First-principles data

Within DFT-PBEsol, a (101̄0) slab of trigonal WTi₂O₆ (P3̄1m, #162) (8.6 Å thick film) is found to have a surface energy of 1.43 J/m2.
Within HISS, a (001) slab of orthorhombic ScGe₂ (scandium digermanide) (Cmcm, #63) (9.4 Å thick film) is found to have a theoretical band gap of 0.00 eV. As measured, bulk ScGe2 (Cmcm) has a band gap of 0 eV (a metal, no gap).
Within DFT-PBEsol, tetragonal ordered Ba₀.₅Sr₁.₅NiBiO₆ (P4̄m2, #115) is found to have an average DOS within approximately ±0.4 eV of the Fermi level of 0.484 states/eV per atom.
Within WC, the point defect Bᵢ[0] in tetragonal Ca₂MgGa₃Al₄ (P4̄m2, #115) (30-atom host supercell) is found to have an average DOS within approximately ±0.4 eV of the Fermi level of 0.305 states/eV per atom.
The point defect Cᵢ[0] in tetragonal MnPd₆Al (P4/mmm, #123) (32-atom simulation cell, with respect to the elemental phases) was studied in SevenNet-l3i5 (machine-learned potential), where its energy of formation equals 1.33 eV.
A (100)-oriented slab of TlCu₃Se₂ (approximately 14 Å thick, with S on the outermost Se sites) was studied in optPBE-vdW, where its theoretical band gap equals 0.22 eV.
A (001) slab of tetragonal NiBi₂O₆ (P4₂/mnm, #136) (19.5 Å thick film) was studied in SOGGA, where its average DOS within approximately ±0.2 eV of the Fermi level equals 0.404 states/eV per atom and its spin polarization near E_F equals -0.56 %.
Within LAK, the point defect Cu_Ni in B20 nickel monosilicide (1 of 16 replaced) (remark: doubtful: it includes the strain energy of another functional's geometry) is found to have an energy of substitution of 1.53 eV.
Within DFT-r2SCAN, a (001) slab of tetragonal Cs₂TlVSe₄ (I4̄2m, #121) (11.5 Å thick film) is found to have a surface energy of 0.19 J/m2.
Within r2SCAN+rVV10, the point defect Pd_Si in BC8 silicon (1 of 64 replaced) is found to have an energy of substitution of 0.13 eV.
Within DFT-r2SCAN, the point defect V_Si[0] in tetragonal Li₂SrSiO₄ (lithium strontium orthosilicate) (I4̄2m, #121) (32-atom host supercell) is found to have an average nearest-neighbor outward relaxation at the defect site of 0.327 angstrom and a largest host-atom relaxation distance of 0.336 angstrom.
A 2D sheet of orthorhombic BSe (boron monoselenide) (Fmm2, #42) (2L) was studied in HSE06+D3, where its nearest-neighbor distance averaged over all atoms equals 1.894 angstrom.
The point defect In_Sb in tetragonal Sr₂PtNSb (P4/mmm, #123) (1 of 6 replaced) was studied in r2SCAN+SOC, where its average DOS within approximately ±0.4 eV of the Fermi level equals 0.304 states/eV per atom.
Within DFT-r2SCAN, a (112̄0) slab of rhombohedral GaAlSe₃ (R3c, #161) (6.4 Å thick film) (remark: doubtful: the cells may differ in a second way, such as a distortion that only some of them made, so their differences needn't come from the stated change) is found to have a VBM depth below vacuum of 5.87 eV.
Within DFT-PBEsol, orthorhombic ordered In₀.₇₅Ga₀.₂₅P₀.₇₅Sb₀.₂₅ (Amm2, #38) is found to have a wavenumber of the lowest-lying optical phonon at the Brillouin zone centre (negative if imaginary) of 46.12 cm^-1.
Ag2HgBr4 (I-42m) was studied in DFT-r2SCAN, where its a-axis lattice constant equals 6.085 angstrom and its cell length c equals 12.15 angstrom.
BeZn2SeTe2 (P3m1) was studied in HISS, where its theoretical band gap equals 2.17 eV.
Within v2-sregTM, a (001) slab of tetragonal MnGaSn (I4/mmm, #139) (6.1 Å thick film) is found to have an average DOS within approximately ±0.2 eV of the Fermi level of 0.583 states/eV per atom, a spin polarization near E_F of 8.21 % and a largest local magnetic moment (spin contribution) of 3.246 μ_B.
The point defect V_Se[0] (site 3 of 4) in monoclinic ordered InTe₀.₁₂₅S₀.₃₇₅Se₀.₅ (Pm, #6) (32-atom host supercell) was studied in DFT (LDA), where its theoretical largest energy gap near the Fermi level equals 0.319 eV and its theoretical gap between the highest occupied and lowest unoccupied levels equals 0.319 eV.
Within r2SCAN+SOC, tetragonal LaTa₂Ru₃ (P4/mmm, #123) (remark: doubtful: it includes the strain energy of another functional's geometry) is found to have an enthalpy of formation of -0.38 eV per atom.
A (010) slab of monoclinic SnTaNbO₆ (Cm, #8) (7.7 Å thick film) was studied in HSEsol, where its theoretical minimum direct band gap equals 3.759 eV.
Cd substituting for In in MgAg2InF7 (Imma) (1 in 4) was studied in DFT-PBEsol, where its energy of substitution equals 2.18 eV.
Within DFT-PBEsol, a (112̄0) slab of rhombohedral ordered Ga₀.₈Al₀.₂P₀.₂Sb₀.₈ (R3m, #160) (6.4 Å thick film) is found to have an electron affinity χ of 4.79 eV.
Within DFT-PBEsol, the (10-11) surface of CoNi4 (R-3m) (8.5 Å film) is found to have a net spin moment of 0.88 μ_B/atom.